Computed values

DD-r2SCANH run on cubic BaSrAuAs in F-43m, cubic finished: calculated direct gap E_g,dir = 1.296 eV
vdW-DF3-opt1 run on α-platinum dioxide in P-3m1, trigonal finished: calculated direct gap E_g,dir = 1.917 eV
HSE12 run on orthorhombic HRhO2 in Pmn2_1, orthorhombic finished: calculated direct gap E_g,dir = 3.147 eV
DFT-PBEsol run on tetragonal NaLi3Se2 in P-4m2, tetragonal, at the lattice parameters of NaLi3S2 finished: calculated direct gap E_g,dir = 2.879 eV
PBE0-1/3 run on trigonal Sc2GaN3 in P-3m1, trigonal, biaxial ε_∥ = -1%, (0001) plane finished: calculated direct gap E_g,dir = 4.489 eV
DFT-r2SCAN run on trigonal In3Al3Sb2As4 in P3m1, trigonal, at 2 GPa finished: calculated direct gap E_g,dir = 0.712 eV
DFT-r2SCAN run on orthorhombic NaTl3Br4 in Cmmm, orthorhombic finished: calculated direct gap E_g,dir = 2.404 eV
r2SCANh run on MgBe2As2 in P-3m1 finished: calculated direct gap E_g,dir = 3.430 eV
DD-r2SCANH+SOC run on LaSc3InN5 in Imm2 finished: calculated direct gap E_g,dir = 1.085 eV
LDA+SOC run on rhombohedral LaIrH6 in R-3m, rhombohedral, +2.4% (11-20) biaxial strain, out-of-plane dimension fixed finished: calculated direct gap E_g,dir = 2.542 eV
DFT-HSE06 run on CuAl2Se3Br in Cm, on the lattice of CuAl2Se3I finished: calculated direct gap E_g,dir = 2.361 eV
DFT-HSE06 run on monoclinic Cu2CdSnSe3Te in Cm, monoclinic, -1.5% (010) biaxial strain, out-of-plane dimension fixed finished: calculated direct gap E_g,dir = 0.750 eV, energy difference ΔE with respect to the unstrained lattice = 5.229 meV per atom, average in-plane stress (σ_xx + σ_yy)/2 (tensile > 0) = -2.112 GPa
r2SCAN-L run on Be2Si2PSb3 in C2, on the lattice of Be2Si2PAs3 finished: calculated direct gap E_g,dir = 0.570 eV
PBEsol+SOC run on zinc-blende SiGe in F-43m, +1% uniaxial strain along [110] finished: calculated direct gap E_g,dir = 1.484 eV
DFT-HSE06 run on CdLiVO4 in Cmcm, at 5 GPa finished: calculated direct gap E_g,dir = 4.521 eV
LAK run on trigonal RbScCdBr6 in P312, trigonal finished: calculated direct gap E_g,dir = 3.622 eV
DFT-HSE06 run on trigonal HgZn3Se3Te in P3m1, trigonal finished: calculated direct gap E_g,dir = 0.221 eV
TASK run on rhombohedral magnesium nitride in R-3c, rhombohedral, -1% uniaxial strain parallel to [0001] finished: calculated direct gap E_g,dir = 2.753 eV [experiment: unstrained Mg3N2 (anti-bixbyite, Ia-3): band gap = 2.8 eV]
DFT-r2SCAN run on tetragonal strontium molybdate, biaxial ε_∥ = +1.5%, (001) plane finished: calculated direct gap E_g,dir = 4.151 eV
revM11 run on trigonal AsSeCl in P3m1, trigonal, +3% (0001) biaxial strain, out-of-plane dimension fixed finished: calculated direct gap E_g,dir = 5.938 eV
DFT-HSE06 run on tetragonal Li2InGaO4 in I-4, tetragonal, at 6 GPa finished: calculated direct gap E_g,dir = 4.045 eV
HSE06+D3(BJ) run on orthorhombic ScInS3 in Cmc2_1, orthorhombic finished: calculated direct gap E_g,dir = 2.745 eV
DFT-HSE06 run on tetragonal Ga4PAs3 in P-4m2, tetragonal finished: calculated direct gap E_g,dir = 1.714 eV [experiment: Ga4PAs3 (alloy, F-43m): band gap = 1.72 eV (film, photoluminescence)]
HSEsol run on monoclinic GaAl3N2As2 in Cm, monoclinic (remark: doubtful) finished: calculated direct gap E_g,dir = 0.692 eV